{"compound": "AuGaSTe", "space_group": "No. 160", "method": "PBE", "volume per atom [Å³/atom]": 27.0}
{"compound": "Gd2Rh3Al9", "space_group": "Cmcm", "method": "PBE+U", "volume per atom [Å³/atom]": 17.0}
{"compound": "Cs2RbInF6", "space_group": "No. 225", "system": "-1.5% uniaxial strain along [111]", "method": "PET-OMat-S (machine-learned potential)", "volume per atom [Å³/atom]": 22.3}
{"compound": "Cr3Fe3Ge2", "space_group": "Amm2", "method": "PBEsol", "volume per atom [Å³/atom]": 11.6}
{"compound": "ordered K0.5Li0.5HO", "space_group": "No. 115", "method": "r²SCAN", "volume per atom [Å³/atom]": 11.5}
{"compound": "L12 AgPt3", "space_group": "No. 221", "system": "-3% uniaxial strain along [001]", "method": "EAM (force field)", "volume per atom [Å³/atom]": 15.0, "expt.": "unstrained AgPt3 (Pm-3m): volume = 14.83 Å³/atom (diffraction)"}
{"compound": "C14 HfFe2", "space_group": "P63/mmc", "method": "PBEsol", "volume per atom [Å³/atom]": 13.5}
{"compound": "ZrHf2O6", "space_group": "No. 21", "method": "PBEsol", "volume per atom [Å³/atom]": 24.6}